tetragonal NaTaO3 by LDA -> calculated band gap 2.2 eV; vs experimental value: NaTaO3 (perovskite): band gap = 4.0 eV (undoped photocatalyst)
rhombohedral Sb2Se3, nanosheet, 2 layers thick by PBE+D3 -> calculated band gap 0.3 eV; vs experimental value: bulk Sb2Se3 (phase not stated): band gap = 1.2 eV (direct, approximate value)
rhombohedral ScInN2 [R-3m, #166], (11-20) slab, 8.1 Å slab by PBEsol (remark: doubtful: the gap is so narrow that the bands may be crossed or inverted) -> calculated band gap 0.1 eV
monoclinic Ca2Si2As2PBr3 [Cm, #8] by PBEsol -> calculated band gap 0.0 eV
tetragonal InGa2As3 [I-4m2, #119], (100) slab, 10.4 Å slab by HSE06 -> calculated band gap 1.4 eV
Na4Au2SbAs [Amm2] by HSE06@PBE -> calculated band gap 0.7 eV
tetragonal CdCl2 [P-4m2, #115] by r2SCAN+rVV10 -> calculated band gap 3.3 eV; vs experimental value: CdCl2 (phase not stated): band gap = 6.7 eV (35 K, approximate, onset of interband transition above exciton peak, reflectance)
beta-InSe [P63/mmc], sheet, 3 layers by PBE0@PBE -> calculated band gap 2.0 eV; vs experimental value: InSe (P63/mmc): band gap = 1.34 eV (as the energy of the lowest free exciton, at 17 K, by optical absorption, on a single crystal)